Compound	Symmetry	System	Method	Remark	Maximum zone-center phonon frequency (no LO-TO splitting) [cm⁻¹]	expt.
trigonal Zn3Hg2MgTe6	P3m1, trigonal	ε_[0001] = -3.6%, uniaxial	hybrid DFT (HSE06)	without LO-TO splitting	281	-
HfRu2B2	I4/mmm	-	DFT (r2SCAN)	without LO-TO splitting	500	-
orthorhombic In2La2O2Se3S	Pmc21, orthorhombic	-	HISS	without LO-TO splitting	597	-
trigonal SbSe	P-3m1, trigonal	-	r2SCAN+D3(BJ)	without LO-TO splitting	204	-
tetragonal AlAgMg2Te4	I-42m, tetragonal	-	DFT (r2SCAN)	without LO-TO splitting	308	-
MgHgS2	C2/m	-	MACE-MPA-0 (machine-learned potential)	without LO-TO splitting	348	-
orthorhombic ZrF4	Fdd2, orthorhombic	-	DFT (PBEsol)	without LO-TO splitting	657	-
tetragonal NiZr3	P4/mmm, tetragonal	-	hybrid DFT (HSE06)	without LO-TO splitting	209	-
MgV2O6	C2/m	-2.4% biaxial strain in the (010) plane	hybrid DFT (HSE06)	without LO-TO splitting	1063	unstrained MgV2O6 (C2/m): highest zone-centre phonon = 925 cm⁻¹ (powder, Raman)
rhombohedral Zn4CdSe4Te	R3m, rhombohedral	under 2 GPa	DFT (r2SCAN)	without LO-TO splitting	242	-
monoclinic NbTaAs2P2	Cm, monoclinic	-	PET-OMAD-S (machine-learned potential)	without LO-TO splitting	349	-
chalcopyrite SnZnSb2	-	-	PBEsol+D3	without LO-TO splitting	217	-
β1-AlCu3	-	-	hybrid DFT (HSE06)	without LO-TO splitting	281	-
monoclinic Al5Ni	C2/m, monoclinic	-	DFT (PBEsol)	without LO-TO splitting	396	-
Mo2O3	R-3c	+0.5% uniaxial strain along [11-20]	DFT (PBEsol)	without LO-TO splitting	723	-
trigonal AlGa2P2As	P-3m1, trigonal	under 3 GPa	MACE-MPA-0 (machine-learned potential)	without LO-TO splitting	251	-
trigonal Fe5ZrO3	P31m, trigonal	-	DFT (PBEsol)	without LO-TO splitting	560	-
BaAuIn	P-6m2	on the lattice of BaPdIn	hybrid DFT (HSE06)	without LO-TO splitting	151	-
TiNi2	Cmcm	+2% uniaxial strain along [010]	DFT (PBEsol)	without LO-TO splitting	281	-
BaGa2SiN4	I-42m	-	DFT (PBEsol)	without LO-TO splitting	802	-
La2Ni2AlSi	P4mm	-	PET-OMat-S (machine-learned potential)	without LO-TO splitting	302	-
tetragonal YMg2Si2	P4/mmm, tetragonal	-	HSEsol	without LO-TO splitting	496	-
α-GeTe	R3m	+1% biaxial strain in the (0001) plane	DFT (r2SCAN)	without LO-TO splitting	151	unstrained GeTe (rhombohedral, R3m): highest zone-centre phonon = 123 cm⁻¹ (A1 mode, Raman)
orthorhombic BeCaBaSb2	Cmc21, orthorhombic	under 2 GPa	DFT (PBEsol)	without LO-TO splitting	383	-
rhombohedral CuCo3NbTa	R3m, rhombohedral	biaxially strained by -1.5% in the (0001) plane	DFT (r2SCAN)	without LO-TO splitting	393	-
orthorhombic AlAg2Na2	Immm, orthorhombic	-	hybrid DFT (HSE06)	without LO-TO splitting	288	-
Si	-	-	Tersoff (force field)	without LO-TO splitting	536	highest zone-centre phonon = 523 cm⁻¹ (298 K, Raman scattering)
brookite TiO2	Pbca	+4.5% shear strain between [100] and [001]	GFN1-xTB (tight binding)	without LO-TO splitting	745	unstrained TiO2 (rutile, P42/mnm): highest zone-centre phonon = 826 cm⁻¹ (single crystal, B2g mode)
cubic NiPd	Pm-3m, cubic	-	DFT-LDA	doubtful; without LO-TO splitting	240	-
tetragonal Ga2Rh	I4/mcm, tetragonal	-	DFT (PBEsol)	without LO-TO splitting	283	-
Rh2CuAl3	P-3m1	-	DFT (PBEsol)	without LO-TO splitting	322	-
trigonal AlGa5P4As2	P3m1, trigonal	under uniaxial strain of +2% in the [11-20] direction, other dimensions fixed	hybrid DFT (HSE06)	without LO-TO splitting	473	-